DFT results

Ga2Ir2La (space group P4/nmm, tetragonal)
functional: r2SCAN
formation energy: -0.82 eV/atom

Mg3Pd (space group P6_3/mmc, hexagonal)
functional: r2SCAN
volume: 19.4 Å³/atom
measured: Mg3Pd (P63cm): volume 19.39 Å³/atom (293 K, diffraction)

O3RaRu (space group Pm-3m, cubic)
functional: r2SCAN
volume: 13.5 Å³/atom

Al2Li3 (space group R-3m, rhombohedral), (01-18) slab
functional: r2SCAN
work function: 3.39 eV